According to GFN1-xTB (tight binding), S1 Se1 Zr1 (#74) has a computed band gap of 0.4 eV. In the lab, S1 Se1 Zr1 (alloy, P-3m1) shows a band gap of 1.32 eV (optical absorption).
At the GAM level, the (11-20) facet of Cl1 Co1 H1 O1 (#186) (8.2 Å thick layer) shows a net moment of 0.8 μB/atom.